Q: What does HSE03 give for a (010) slab of ordered YSc0.5In0.5N2 in C2/m (5.0 Å thick film) (remark: doubtful: the step to a band edge, which was taken from another method's bands, may not hold here)?
A: The ionisation energy is 3.4 eV.

In experiments on ZnSe (F-43m), the ionisation energy is 6.7 eV (approximate value).
Task: estimate the LDA result for a (10-10) slab of wurtzite zinc selenide (13.8 Å thick film).
Answer: ionisation energy 5.7 eV

Task: estimate the LDA result for a (11-20) slab of lithium niobium sulfide LiNbS3 in R3c (9.5 Å thick film).
Answer: ionisation energy 6.5 eV

Q: What does GGA-PBE give for the (100) surface of GeSiO4 in Cmmm (9.2 Å film)?
A: The ionisation energy is 7.8 eV.

Q: What does GGA-PBEsol give for the (001) surface of rutile HfO2 in P42/mnm (4.8 Å film)?
A: The ionisation energy is 4.7 eV.

Q: What does PBE+D3(BJ) give for a (11-20) slab of ordered Al0.5Ga0.5As in P3m1 (4.0 Å thick film)?
A: The ionisation energy is 5.5 eV.

Q: What does GGA-PBEsol give for the (010) surface of InAl3AsBi3 in Cm (4.4 Å film)?
A: The ionisation energy is 4.8 eV.

Q: What does GGA-PBE give for a (11-20) slab of LiGaTe2 (lithium gallium telluride) in R3m (19.8 Å thick film)?
A: The ionisation energy is 5.1 eV.

Task: estimate the GGA-PBEsol result for a (010) slab of ordered Hf0.25Zr0.25Ti0.5O2 in Imm2 (10.1 Å thick film).
Answer: ionisation energy 7.1 eV

In the lab, MoTe2 (P63/mmc) shows an ionisation energy of 4.9 eV ((0001) face, photoemission).
Task: estimate the rVV10 result for a 2D slab of 3R-molybdenum ditelluride (1L).
Answer: ionisation energy 5.0 eV

Q: What does GGA-PBE give for a (11-20) slab of InN (indium nitride) (5.3 Å thick film)?
A: The ionisation energy is 5.2 eV.

Q: What does LDA give for a (001) slab of orthorhombic indium monosulfide (3.9 Å thick film)?
A: The ionisation energy is 5.6 eV.

Q: What does GGA-PBE give for a 2D slab of SnBiSbTe4 in P21/m (number of layers: 2)?
A: The ionisation energy is 4.8 eV.

Q: What does r²SCAN give for a (110) slab of tetragonal zircon bismuth vanadate (10.3 Å thick film)?
A: The ionisation energy is 7.9 eV.

In experiments on AlN (P63mc), the ionisation energy is 9.5 eV (air-exposed epitaxial film, unchanged after sputter and anneal, synchrotron ARUPS).
Q: What does GGA-PBEsol give for a (11-20) slab of AlN (aluminum nitride) (6.3 Å thick film)?
A: The ionisation energy is 5.9 eV.

Experiment gives Ta3N5 (orthorhombic, Cmcm) an ionisation energy of 6.2 eV (nanostructure, UPS).
Task: estimate the LDA result for a (001) slab of Ta3N5 (tantalum(V) nitride) in Cmcm (20.7 Å thick film).
Answer: ionisation energy 5.2 eV

Q: What does GGA-PBEsol give for the (11-20) surface of AuGaTe2 in P3m1 (6.6 Å film)?
A: The ionisation energy is 5.0 eV.

Task: estimate the HSE06@PBE result for a 2D slab of ordered In0.5Ga0.5Se0.5Te0.5 in P3m1 (1L) (remark: doubtful).
Answer: ionisation energy 6.3 eV

Task: estimate the LDA result for a 2D slab of epsilon-indium monoselenide in P-6m2 (number of layers: 3).
Answer: ionisation energy 5.7 eV

Q: What does GGA-PBE give for the (010) surface of MgZnO2 in Pmc21 (11.4 Å film)?
A: The ionisation energy is 6.3 eV.

Q: What does PBEsol+D3(BJ) give for a 2D slab of CdI2-type tin diselenide (number of layers: 2)?
A: The ionisation energy is 6.0 eV.

Task: estimate the PBE+D3(BJ) result for a sheet of Sn5S9Se in Cm (1 layer) (remark: doubtful).
Answer: ionisation energy 6.4 eV

Task: estimate the GGA-PBEsol result for a (11-20) slab of GeSi3C3Sn in R3m (6.7 Å thick film).
Answer: ionisation energy 4.6 eV

As measured, SiO2 (amorphous) has an ionisation energy of 9.4 eV.
Task: estimate the GGA-PBE result for a (010) slab of SiO2 (silica) in Cc (4.4 Å thick film).
Answer: ionisation energy 8.3 eV